Computed values

trigonal Ba3Zn3As2TeO14 in P321 by MACE-MPA-0 (machine-learned potential) => elastic constant C44 35.75 GPa, max. Γ phonon freq. (computed cell) 795.3 cm^-1, Poisson's ratio νH in the Hill approximation 0.322, longitudinal sound velocity vl (polycrystalline) 4.698 km s⁻¹, polycrystalline transverse sound velocity 2.406 km s⁻¹, elastic Debye temperature θD 320.4 K
tetragonal CsAuO in I4/mmm by SevenNet-l3i5 (machine-learned potential) => elastic constant C44 5.27 GPa, Poisson's ratio νH in the Hill approximation 0.342, longitudinal sound velocity vl (polycrystalline) 2.245 km s⁻¹, polycrystalline transverse sound velocity 1.101 km s⁻¹, elastic Debye temperature θD 120.6 K
rhombohedral ordered In0.5Ga0.5Sb0.75P0.25 in R3m by PBE (remark: doubtful) => elastic constant C44 21.78 GPa, Poisson's ratio νH in the Hill approximation 0.350, HV (empirical estimate) 2.224 GPa, longitudinal sound velocity vl (polycrystalline) 3.514 km s⁻¹, polycrystalline transverse sound velocity 1.687 km s⁻¹, elastic Debye temperature θD 180.4 K
tetragonal WO3 in P4/nmm by PBE => elastic constant C44 56.73 GPa, Poisson's ratio νH in the Hill approximation 0.256, longitudinal sound velocity vl (polycrystalline) 6.422 km s⁻¹, polycrystalline transverse sound velocity 3.679 km s⁻¹, elastic Debye temperature θD 500.9 K; vs lab value: WO3 (phase not stated): Debye temperature 380 K (1 to 55 K, calorimetric, heat capacity)
chalcopyrite GaP0.5As0.5 by SevenNet-l3i5 (machine-learned potential) => elastic constant C44 44.53 GPa, Poisson's ratio νH in the Hill approximation 0.279, HV (empirical estimate) 5.232 GPa, longitudinal sound velocity vl (polycrystalline) 4.958 km s⁻¹, polycrystalline transverse sound velocity 2.744 km s⁻¹, elastic Debye temperature θD 324.2 K
tetragonal ZrNb2CN2 in I4/mmm by MACE-MPA-0 (machine-learned potential) => elastic constant C44 7.73 GPa
trigonal Mn3FeTe4 in P-3m1 by SevenNet-0 (machine-learned potential) => elastic constant C44 24.08 GPa
tetragonal AgGaTe2 in I-42d by WC => elastic constant C44 20.67 GPa, Poisson's ratio νH in the Hill approximation 0.364, longitudinal sound velocity vl (polycrystalline) 3.497 km s⁻¹, polycrystalline transverse sound velocity 1.619 km s⁻¹, elastic Debye temperature θD 174.3 K; vs lab value: longitudinal speed of sound 2.99 km/s, Debye temperature 212 K (chalcopyrite)
rhombohedral NiAgAl2 in R3m by MACE-MPA-0 (machine-learned potential) => elastic constant C44 35.41 GPa, Poisson's ratio νH in the Hill approximation 0.350, longitudinal sound velocity vl (polycrystalline) 4.947 km s⁻¹, polycrystalline transverse sound velocity 2.374 km s⁻¹, elastic Debye temperature θD 321.9 K
rhombohedral In2Ga5P5As2 in R3m by GFN1-xTB (tight binding) => elastic constant C44 29.79 GPa
hexagonal TaV2C3 in P-62c by PET-OMat-S (machine-learned potential) => elastic constant C44 110.6 GPa, max. Γ phonon freq. (computed cell) 730.3 cm^-1, Poisson's ratio νH in the Hill approximation 0.283, longitudinal sound velocity vl (polycrystalline) 7.491 km s⁻¹, polycrystalline transverse sound velocity 4.124 km s⁻¹, elastic Debye temperature θD 634.1 K
rhombohedral Ti4NbAl2C3 in R3m by PET-MAD-S 1.6 (machine-learned potential) => elastic constant C44 130.8 GPa